DFT results

La2ScAlO6 (R-3)
functional: HSE06
strong-absorption onset (α = 10 μm⁻¹): 6.753 eV
power reflection coefficient at 589 nm: 11.55 %
refractive index at a wavelength of 589 nm: 2.030
optical extinction coefficient at a wavelength of 589 nm: 0.000
refractive index at a wavelength of 193 nm: 2.648
optical extinction coefficient at a wavelength of 193 nm: 0.030

ordered AlAs0.75Sb0.25 (R3m, No. 160), uniaxial strain ∥ [0001]: +1%
functional: HSE06
electron effective mass m*: 0.32 m_0

GaAlN2 (P3m1), P3m1 order with 38% unlike pairs
functional: PBEsol
formation energy from the elements: -1.07 eV/atom

Sn2Hg2STe3 (Pmmm, No. 47)
functional: rSCAN
calculated band gap: 0.00 eV

AlTlCs2Cl6 (Fm-3m, No. 225), biaxial ε_∥ = +0.75%, (111) plane
functional: r²SCAN
volume: 31.3 Å³/atom

SnOsVLi (F-43m, No. 216)
functional: r²SCAN
elastic constant C44: 68.83 GPa
Poisson's ratio (Voigt–Reuss–Hill average): 0.345
polycrystalline longitudinal sound velocity: 4.947 km/s
aggregate shear-wave velocity V_S: 2.406 km/s
Debye temperature (elastic): 327.8 K

GaKOTe (Pmm2, No. 25)
functional: r²SCAN
density: 4.078 g cm⁻³
nearest-neighbor distance averaged over all atoms: 2.321 angstrom
lattice constant a: 3.215 angstrom
b lattice parameter: 4.959 angstrom
unit-cell parameter c: 6.447 angstrom
⟨d⟩ from the Te site to its 2 NNs: 2.749 angstrom

InBPAs (R3m), on the lattice of GaBPAs
functional: HSE06
DOS near E_F (about ±0.2 eV): 0.090 states/eV per atom

Cu2I4BrCl (Pm, No. 6)
functional: PBEsol
formation energy from the elements: -0.37 eV/atom

Ni2PtCo6 (P-3m1, No. 164)
functional: HSE06
remark: doubtful: the run may have ended in a false, metastable or unconverged electronic or spin state
magnetic moment per atom: 1.53 μB per atom

Ni2GeO4 (Fd-3m), at 7.5 GPa
functional: TASK
magnetic moment per atom: 0.57 μB per atom

ordered NbS1.5Te0.5, two-dimensional structure, ε = +1.6% along the shortest lattice translation, zero transverse strain
functional: PET-OMat-S (machine-learned potential)
E(ε) − E(0): 1.537 meV/atom
in-plane uniaxial stress (+ tensile, − compressive): 0.898 N/m

BiCd2AcO6 (R3, No. 146), (0001) plane strained biaxially by -3.6%, remaining dimensions unchanged
functional: PBEsol
electron effective mass m*: 0.27 m_0

PbGaMg4 (P4/mmm, No. 123)
functional: MACE-MPA-0 (machine-learned potential)
volume: 25.0 Å³/atom

CrN (I4/mmm), -3% uniaxial strain along [100], other dimensions held
functional: r²SCAN
magnetic moment per atom: 0.00 μB per atom

Sr2As2O2Se3 (C2/m, No. 12)
functional: MACE-MPA-0 (machine-learned potential)
volume: 23.0 Å³/atom

SnNiRu2Si2 (P4/mmm, No. 123)
functional: rMS-RPBEl
formation energy from the elements: -0.37 eV/atom

IrTaSi (Pnma, No. 62)
functional: PBEsol
volume: 14.5 Å³/atom
lab value: volume = 14.64 Å³/atom (diffraction)

perfluoronaphthalene (C10F8)
functional: rVV10
remark: without LO-TO splitting
highest phonon wavenumber at q = 0 (without LO–TO splitting): 1627 cm-1

TeAsI (P21/m, No. 11)
functional: rev-vdW-DF2
shear modulus (VRH average): 10.78 GPa
Young's modulus (Voigt–Reuss–Hill average): 27.57 GPa
energy relative to the P3m1 phase: 3.02 meV/atom
Poisson's ratio (Voigt–Reuss–Hill average): 0.278
reciprocal of the direction-averaged inverse hole effective mass: 0.494 m_0

Mo2Re2S7Te (Pm)
functional: r²SCAN+rVV10
remark: doubtful: it includes the strain energy of another functional's geometry
formation energy from the elements: -0.64 eV/atom

L12 Cu3Pd (Pm-3m, No. 221), uniaxial strain ∥ [110]: -0.75%
functional: EAM (force field)
volume: 12.6 Å³/atom
lab value: unstrained Cu3Pd (Pm-3m): volume = 12.56 Å³/atom (diffraction)

Sn2Si5C6Ge (R3m, No. 160)
functional: GFN1-xTB (tight binding)
volume: 13.0 Å³/atom

Al4Pt5Mg (P4/mmm, No. 123)
functional: r²SCAN
calculated band gap: 0.00 eV